Calculations on Fe₃Co₅ [Amm2] with MEAM (force field) yield a bulk modulus B of 205 GPa.
With r2SCAN meta-GGA, we obtain for D022 tantalum trialuminide a cell volume per atom of 15.6 Å³/atom. Experiment gives TaAl3 (I4/mmm) a volume of 15.75 Å³/atom (293 K, diffraction).
Calculations on BaPbO2S [P4/mmm] with PBE+D3 yield a formation energy of -1.31 eV per atom.
With r2SCAN meta-GGA, we obtain for HfGeO4 [Cmmm] a cell volume per atom of 10.9 Å³/atom. When HfGeO4 (I41/a) is measured, the volume is 10.34 Å³/atom (diffraction).
Calculations on AlCu [R-3m] with DFT-LDA yield a density of states N(E) averaged over approximately EF ± 0.2 eV of 0.331 states/eV per atom.
Calculations on Mo₂SbS₂ [P2₁/m] (biaxial ε∥ = -2%, (001) plane) with DFT (PBEsol) yield a lattice parameter along the a axis of 6.371 Å, a length of lattice vector b of 3.092 Å, a cell length c of 9.513 Å, a mass density of 6.960 g cm⁻³, a mean distance to the closest neighbouring atom of 2.430 Å and a minimum first-shell distance around S of 2.332 Å. When Mo2SbS2 (P21/m) is measured, a = 6.509, b = 3.182, c = 9.355 Å (powder X-ray diffraction, on the paper's own axes).
Calculations on MgZnO2 [P-6m2] (-1.5% biaxial strain in the (10-10) plane) with SevenNet-l3i5+D3(BJ) (machine-learned potential) yield a strain energy per atom of 2.440 meV/atom and a mean in-plane stress (negative in compression) of -2.319 GPa.
Calculations on Zr2Ni2GeSi3 [Pm] (on the lattice of Ti2Ni2GeSi3) with WC yield a density of states N(E) averaged over approximately EF ± 0.2 eV of 0.543 states/eV per atom.
Calculations on PtPdTe₄ [P2₁/c] with rev-vdW-DF2 yield a mass density of 9.157 g cm⁻³, a mean distance to the closest neighbouring atom of 2.732 Å, a lattice parameter along the a axis of 6.654 Å, a length of lattice vector b of 6.631 Å, a cell length c of 6.675 Å and a cell angle beta (conventional cell) of 90.87 deg.
With WC, we obtain for Cd₄MnS₅ [R3m] (biaxial ε∥ = -2%, (0001) plane) a total magnetic moment per atom of 0.50 Bohr magnetons per atom.
Calculations on HfSnSi₂O₈ [P2] (biaxial ε∥ = -1%, (010) plane) with r2SCAN meta-GGA (remark: doubtful) yield a harmonic mean of the directional hole effective masses of 2.367 m₀.
Calculations on W2MoN3 [P-6m2] with SevenNet-0 (machine-learned potential) yield a cell volume per atom of 10.4 Å³/atom.
With HSE06@PBE, we obtain for Al₈Se₅S₃ [Pm] (biaxially strained by +2.4% in the (001) plane, cell otherwise fixed) a calculated band gap of 1.82 eV.
Calculations on Hf₂TiNbN₄ [Pmmm] with DFT (PBEsol) yield a longest center-to-vertex distance in the N coordination polyhedron of 2.253 Å.
Calculations on RbI [P63/mmc] (at 1 GPa) with PET-MAD-S 1.6 (machine-learned potential) yield a polycrystalline shear modulus in the Voigt-Reuss-Hill approximation of 5.72 GPa, an E_VRH of 15.25 GPa, a C11 of 17.97 GPa, a C12 of 12.99 GPa, a C13 of 12.78 GPa and a C33 of 26.42 GPa. Experiment gives RbI (Fm-3m) at ambient pressure a shear modulus of 5.03 GPa. Experiment gives RbI (NaCl structure, Fm-3m) at ambient pressure a Young's modulus of 13.04 GPa (polycrystal, 298 K, Voigt-Reuss-Hill average of single-crystal constants, from single-crystal elastic constants).
With DFT (PBEsol), we obtain for cadmium monoxide (CdO) [Fm3̄m] (under uniaxial strain of +1.6% in the [110] direction, other dimensions fixed) (remark: without LO-TO splitting) a highest phonon wavenumber at q = 0 (without LO–TO splitting) of 251 cm-1. Experiment gives unstrained CdO (rocksalt, Fm-3m) a highest zone-centre phonon of 262 cm⁻¹ (infrared measurements).
With DFT (PBE), we obtain for NbN [Fm-3m] (at 9 GPa) a calculated band gap of 0.00 eV. Experimentally, NbN (Fm-3m) at ambient pressure has a band gap of 0 eV (a metal, no gap).
Calculations on HfNbCr₂Al₂C₂ [P3m1] (lattice parameters set to NbMoCr₂Al₂C₂ values) with AM05 yield a density of states N(E) averaged over approximately EF ± 0.2 eV of 0.469 states/eV per atom.
Calculations on InGaNSb [P3m1] (-3% biaxial strain in the (0001) plane) with DFT (PBEsol) yield a cell volume per atom of 20.7 Å³/atom.
With SevenNet-0 (machine-learned potential), we obtain for K2TaNbO6 [Fm-3m] a cell volume per atom of 13.2 Å³/atom.
With vdW-DF-cx, we obtain for Ti₂NbN₃ [Fmmm] a cell volume per atom of 9.9 Å³/atom.
With PET-OMat-S (machine-learned potential), we obtain for anatase TiO2 [I41/amd] a min. optical phonon freq. at Γ (imag. as negative) of 98.25 cm-1.
With SevenNet-0 (machine-learned potential), we obtain for Ta2O5 [Cmmm] (+0.75% uniaxial strain along [010]) a strain energy per atom of 0.623 meV/atom and a stress along the uniaxial loading direction (positive for tension) of 1.842 GPa.
With BLYP, we obtain for Ta₅NbC₆ [P6̄] a cell volume per atom of 12.9 Å³/atom.
With DFT (PBE), we obtain for MgZn5O6 [Cm] (+0.8% biaxial strain in the (001) plane) a calculated band gap of 1.06 eV.
With HSE06@PBE, we obtain for Mo2S3Se [P3m1] (+3.6% uniaxial strain along [1-100], other dimensions held) a calculated band gap of 1.05 eV. In experiments on Mo2S3Se (alloy, P63/mmc), the optical gap is 1.79 eV (1 layer, photoluminescence).
With DFT (PBE), we obtain for InAlSb₂ [P4̄m2] a calculated lowest direct bandgap of 0.263 eV.
With DFT (PBEsol), we obtain for a freestanding sheet of MoReTe₄ a calculated band gap of 0.00 eV.
Calculations on copper aluminium ditelluride (CuAlTe₂) [Amm2] with WC (remark: doubtful: it includes the strain energy of another functional's geometry) yield a formation energy of -0.09 eV per atom.
With DFT (PBE), we obtain for diniobium pentoxide (Nb₂O₅) [P2/m] (-1% [010] uniaxial strain) a calculated lowest direct bandgap of 2.454 eV. Measurements on unstrained Nb2O5 (orthorhombic T-phase, Pbam) find a band gap of 3.42 eV (powder, UV-vis spectroscopy).
Calculations on Cs₄SnTeS₃ [Imm2] (Cm-type order, 33% pairs of dissimilar atoms) with r2SCAN meta-GGA (remark: doubtful: it includes the strain energy of another functional's geometry) yield a formation energy of -1.13 eV per atom.
With DFT (PBE), we obtain for Ca2Si3C [R32] a mass density of 2.723 g cm⁻³, a mean distance to the closest neighbouring atom of 2.305 Å, a lattice parameter along the a axis of 8.360 Å, a cell length c of 10.66 Å and a mean first-shell distance ⟨R⟩ for the Ca site of 3.281 Å.